Simulation summary

Crystal & Space group & Case & expt. & Theory & Remark & Result \\
\hline
OsAl & Pm-3m & - & formation enthalpy -77 kJ/mol (powder, direct synthesis calorimetry) & RPBE on r2SCAN geometries & - & E_f -0.36 eV/atom \\
ordered Mg0.125Zn0.875Se & F-43m & Ta at an interstitial site, an ordered alloy & - & DD-RSH-CAM & a lower state may be missing; a charge may not be stable; a further charge may be stable; this method missed its lab check & highest stable charge state 5 e \\
Sn cluster of 6 atoms on β-Si3N4(10-10) carrying 4.5 NH2/nm² and 4.5 NH/nm² & - & lowest flat-lying form & - & r2SCAN+rVV10 & the flat form isn't level & minimum Sn-Sn interatomic distance in the cluster 2.67 angstrom; nearest-neighbour distance to surface N 2.40 angstrom; net atomic charge summed over the cluster, Bader method 0.00 e; m_s of the cluster (Hirshfeld, net) 0.0 μB; adhesion energy relative to the free cluster frozen in its supported geometry (positive = bound) 1.67 eV \\
SiH3N(CH3)2* → SiH2N(CH3)2* + H* on O-precovered, Si-terminated Mo3Si(110) (16.3 O/nm²) & - & 1.35 nm² cell & - & harmonic transition-state theory on RPBE//rev-vdW-DF2 & the surface itself rearranges; counts from the reactant's rearranged layer; the top may be too high, as its layer is in a higher form than the reactant's; the search may have missed a lower arrangement of the layer; may include a further rebuilding of the surface; any barrier to entering the layer is left out; may be too fast, as any rise to the separated fragments isn't counted & log10(s_r) at 300 °C, with s_r the reactive sticking coefficient without blocking by the layer -10.2 \\
Ru(tmm)(CO)3 adsorbed on Ru(10-15) precovered with 8.9 CO per nm² & - & 1.69 nm² cell, tmm: trimethylenemethane & - & RPBE//rev-vdW-DF2 & the same calculation in rev-vdW-DF2 missed its lab check on clean surfaces; an adsorbed state may be short-lived; it may split as it lands & adsorption energy relative to that on the clean surface (positive = destabilized) 3.65 eV \\
Mg replacing Co at the coincident-site interface formed by Si-terminated CoSi2(111) and Ru(0001) & - & one solute atom per 0.86 nm², matched at 7:13 surface cells, rotated by 5.2°, Ru strained by 2% and 2% & - & PBEsol & the same calculation in r2SCAN missed its lab check; an idealized interface, with no sites tried inside the Ru; the conductor would break within itself first & Rice-Wang change in cleavage work per impurity atom (negative when embrittling), impurity left on the CoSi2 side of the cleaved interface -0.31 eV \\
amorphous InGaZnO4 (cooled at 270 K/ps) & - & O atom (of a hydroxyl; neighbours In at 2.15 Å (which has 5 O), In at 2.19 Å (6 O); H at 0.972 Å; 0.97 Å from the defect) at interstitial H (charge +1; as a hydroxyl; nearest metals Zn at 2.6 Å, In at 2.6 Å, In at 2.7 Å, Ga at 3.4 Å and Ga at 3.4 Å), 1 eV broadening, energy scale calibrated to ZnO's measured peak & - & r2SCAN with half a core hole & not checked against measurements; a learned potential made the glass & O K-edge XANES peak height (absolute cross section, peak 1 of 2) 1.28 Mb; σ_abs at O K-edge peak 2 of 2 0.43 Mb \\
wurtzite aluminium nitride & P6_3mc & Be–Be complex (Be_Al–Be_Al), charge -1, spin 1/2, about Cs symmetry, nucleus: N with 1 Be at 1.71 Å and 3 Al at 1.88 Å, 3.22 Å from the atom with the most spin & - & HSE06 & - & p-orbital spin population in the atom's PAW sphere 0.013 electrons \\
N on O's site near the interface of amorphous HfO2 on amorphous InGaZn4O7 & - & 1.9 Å into the amorphous InGaZn4O7 from interface 2, at a site bonded to 1 Ga + 1 In + 2 Zn & - & HSE06 & one site in one model & integrated spin density in charge state 0 1 μB; nearest-neighbor distance of the N atom, to Ga, charge state 0 1.895 angstrom; IAO partial charge on N (charge state 0) -0.82 e; maximum Hirshfeld spin moment on a single atom (N), charge state 0 0.80 μB \\
(101) surface of α-cristobalite SiO2 with 4.9 Q³ silanols/nm² & - & band of the O-H stretch of OH bonded to Si (one mode per cell) at the reacting site before the step O-MoOCl3* + H2O → O-MoOCl2(OH)* + HCl (earlier: MoOCl4 binds at O-H and loses Cl as HCl), 1.6 nm² cell & - & rev-vdW-DF2 & not checked against measurements & infrared intensity I_⊥ (per cell, field perpendicular to the surface plane) 9.0 km/mol \\
monoclinic zirconium(IV) oxide & P2_1/c & vacancy–Nb complex (Vac_O–Nb_Zr), charge -2, spin 1/2, on the O site with 4 Zr at a mean 2.21 Å, about C1 symmetry, nucleus: Nb with 6 O at 2.07 to 2.36 Å, part of the defect and with the most spin & - & HSE06 & - & integrated spin magnetization in the atom's Voronoi volume 0.886 electrons; PAW-sphere s spin population of the atom 0.007 electrons; p-orbital spin population in the atom's PAW sphere 0.008 electrons; N_d↑ − N_d↓ in the atom's PAW sphere 0.797 electrons \\
(V_O + H) near the interface of monolayer MoS2 with an overlying amorphous HfO2 film & - & 1.1 Å into the amorphous HfO2 from interface 1 & - & HISS & one site in one model; shallow levels aren't counted; the passivant doesn't stay bonded at the defect; includes a wider rearrangement of the stack & energetically favoured defect charge q throughout the energy gap of single-layer MoS2 3 e \\
atomic I adsorbed on Si-terminated tetragonal WSi2(112) precovered with 5.6 I per nm² & - & 1.24 nm² cell & - & optB88-vdW//rev-vdW-DF2 & the same calculation in rev-vdW-DF2 missed its lab check on clean surfaces; the surface itself rearranges; the layer rearranges into a higher form than its reference, and a lower one may exist; the layer has a lower arrangement that the search missed; may include a further rebuilding of the surface & adsorption energy E_ads (negative = bound) -1.66 eV; adsorption energy relative to that on the clean surface (positive = destabilized) 1.09 eV \\
Zn_2 cluster on the hydroxylated (-111) surface of monoclinic HfO2 with 2.3 nm⁻² terminal OH and 2.3 nm⁻² bridging OH & - & lowest form found, unreacted with the surface & - & r2SCAN+rVV10 & this method missed its lab check & cluster binding energy per atom vs. separated adatoms on the surface (positive = bound) 0.05 eV; energy to remove one atom from the cluster as an isolated adatom 0.09 eV; formation energy per atom with respect to bulk metal 1.16 eV; energy released per atom on forming the adsorbed cluster from free gas-phase atoms (positive if exothermic) 0.52 eV \\
one H sitting in an O vacancy of amorphous In-Al oxide having In:Al = 2:1 & - & 6 sampled sites that can trap electrons, Fermi level at the conduction band minimum & - & DD-PBE0 & a learned potential made the glass; not checked against measurements & proportion of sites with a stable charge of +1 83 %; proportion of sites with a stable charge of -1 17 % \\
homogeneous gas-phase protolytic reaction between GeH2(OH)2 and H2O producing GeH(OH)3 and H2 & - & - & - & PBE0-D3(BJ)//ωB97X-D3(BJ) & - & enthalpy of reaction at 298 K -34.3 kJ/mol \\